DFT results

When ilmenite nickel(II) titanate is calculated with r²SCAN-L (remark: not the ground state), the largest local magnetic moment (spin contribution) is 1.583 Bohr magnetons. Experiment gives it an ordered moment of 2.25 μB (powder, for Ni, neutron diffraction). When V substituting for U in Ba2UZnO6 (Fm-3m) (1 in 4) is calculated with GAM, the largest local magnetic moment (spin contribution) is 0.044 Bohr magnetons. We ran DFT-LDA on monoclinic MnN₂Cl₂ (C2/m, no. 12) (remark: not the ground state) and found that its largest local magnetic moment (spin contribution) is 4.517 Bohr magnetons. When Cl-site Te in rhombohedral YOCl (yttrium oxychloride) (R-3m, no. 166) (1 in every 8 substituted) is calculated with rVV10 (remark: doubtful: differences from other cells or methods may come from unequal k-meshes, smearings or other settings), the largest local magnetic moment (spin contribution) is 0.627 Bohr magnetons. We ran DFT-LDA on trigonal RbMgCrF₆ (P312, no. 149) and found that its largest local magnetic moment (spin contribution) is 2.969 Bohr magnetons. We ran HSE06 hybrid DFT on the (11-20) facet of trigonal RbMgCrBr₆ (P312, no. 149) (6.6-Å-thick slab) and found that its largest local magnetic moment (spin contribution) is 2.949 Bohr magnetons. When orthorhombic SnBi₁₁Se₉O₁₂ (Amm2, no. 38) is calculated with r²SCAN+D3(BJ) (remark: doubtful), the largest local magnetic moment (spin contribution) is 0.000 Bohr magnetons. When monoclinic NiWO₄ (nickel tungstate) (P2/c, no. 13) is calculated with PBEsol+U (remark: not the ground state), the largest local magnetic moment (spin contribution) is 1.800 Bohr magnetons. As measured, it has an ordered moment of 2.25 μB (single crystal, for Ni, single-crystal neutron diffraction). We ran r2SCAN meta-GGA on the (100) facet of monoclinic CoI₂O₆ (P2₁, no. 4) (10.8-Å-thick slab) and found that its largest local magnetic moment (spin contribution) is 2.627 Bohr magnetons. We ran DFT (PBEsol) on VAlO3 (P21/m) (remark: not the ground state) and found that its largest local magnetic moment (spin contribution) is 1.623 Bohr magnetons. We ran DFT (PBEsol) on tetragonal Ba₂UCuO₆ (I4/m, no. 87) and found that its largest local magnetic moment (spin contribution) is 0.555 Bohr magnetons. When triclinic KCr₃O₈ (P-1, no. 2) is calculated with PBEsol+U, the largest local magnetic moment (spin contribution) is 2.756 Bohr magnetons. When GeCu2O4 (Fddd) is calculated with DFT (PBEsol), the largest local magnetic moment (spin contribution) is 0.553 Bohr magnetons. When GeCu2O4 (I41/amd) is measured, the ordered moment is 0.89 μB (for Cu, 2 K, neutron powder diffraction). We ran TASK on NdSF (P4/nmm) and found that its largest local magnetic moment (spin contribution) is 2.919 Bohr magnetons. When the (100) facet of monoclinic KGdPdO₃ (C2/m, no. 12) (18.8-Å-thick slab) is calculated with TASK, the largest local magnetic moment (spin contribution) is 6.749 Bohr magnetons. We ran vdW-DF on HfZr2TiMo2O12 (P1) and found that its largest local magnetic moment (spin contribution) is 1.510 Bohr magnetons. We ran HSE06 hybrid DFT on orthorhombic V₂TiMoO₈ (Immm, no. 71) and found that its largest local magnetic moment (spin contribution) is 1.248 Bohr magnetons. We ran r2SCAN meta-GGA on the (100) facet of monoclinic MnAuO₃ (P2₁/m, no. 11) (13.3-Å-thick slab) (remark: not the ground state) and found that its largest local magnetic moment (spin contribution) is 3.369 Bohr magnetons. We ran HLE16 on a sheet of Ca2MnI6 and found that its largest local magnetic moment (spin contribution) is 4.619 Bohr magnetons. When Sn-site Ti in rhombohedral SnSb₂Te₄ (R-3m, no. 166) (1 in every 4 substituted) is calculated with r²SCAN+rVV10, the largest local magnetic moment (spin contribution) is 1.477 Bohr magnetons. When a sheet of CrSCl (P3m1) (1 layer) is calculated with rVV10, the largest local magnetic moment (spin contribution) is 2.938 Bohr magnetons, the E_MCA (positive: easy axis, negative: easy plane) is 0.020 meV/atom, the areal magnetocrystalline anisotropy energy density of the film (easy axis positive) is 0.094 mJ/m² and the orbital contribution to the magnetic moment of the most magnetic element is -0.018 Bohr magnetons. When the (100) facet of tetragonal PuPt₂Si₂ (P4/nmm, no. 129) (4.2-Å-thick slab) is calculated with DFT-LDA (remark: not the ground state; doubtful: differences from other cells or methods may come from unequal k-meshes, smearings or other settings), the largest local magnetic moment (spin contribution) is 4.956 Bohr magnetons. We ran DD-RSH-CAM on a neutral missing F atom (site 1 of 2) in orthorhombic LiH₂AsOF₆ (Imma, no. 74) (calculated in a cell of 44 atoms) (remark: doubtful: differences from other cells or methods may come from unequal k-meshes, smearings or other settings) and found that its largest local magnetic moment (spin contribution) is 0.187 Bohr magnetons. When triclinic Cu₂Co₂Cl₆IBr (P1, no. 1) is calculated with HSE12, the largest local magnetic moment (spin contribution) is 2.636 Bohr magnetons. When Ga2V2O7 (C2/m) is calculated with HSE06 hybrid DFT, the largest local magnetic moment (spin contribution) is 1.106 Bohr magnetons. We ran DFT (PBEsol) on the (010) facet of monoclinic KRuO₃ (P2₁/c, no. 14) (8.2-Å-thick slab) and found that its largest local magnetic moment (spin contribution) is 0.440 Bohr magnetons. We ran r²SCAN+rVV10 on MnS2O6F2 (P-3) and found that its largest local magnetic moment (spin contribution) is 4.437 Bohr magnetons. When the (100) facet of orthorhombic Cs₂RbMnO₄ (Imm2, no. 44) (6.3-Å-thick slab) is calculated with r2SCAN meta-GGA, the largest local magnetic moment (spin contribution) is 1.540 Bohr magnetons. We ran HSE06 hybrid DFT on the (11-20) facet of rhombohedral RbAmO₂F₂ (R-3m, no. 166) (4.2-Å-thick slab) and found that its largest local magnetic moment (spin contribution) is 3.441 Bohr magnetons. When the (0001) facet of trigonal Mn₂Ga₂Si (P-3m1, no. 164) (5.0-Å-thick slab) is calculated with DFT (PBEsol), the largest local magnetic moment (spin contribution) is 2.231 Bohr magnetons. When hexagonal RbMnI₃ (P6₃/mmc, no. 194) is calculated with DFT (PBEsol), the largest local magnetic moment (spin contribution) is 4.249 Bohr magnetons. We ran DFT (PBEsol) on the (11-20) facet of trigonal KGeVCl₆ (P312, no. 149) (6.5-Å-thick slab) (remark: doubtful: the result may have an error that comes from the set-up or the analysis) and found that its largest local magnetic moment (spin contribution) is 1.672 Bohr magnetons.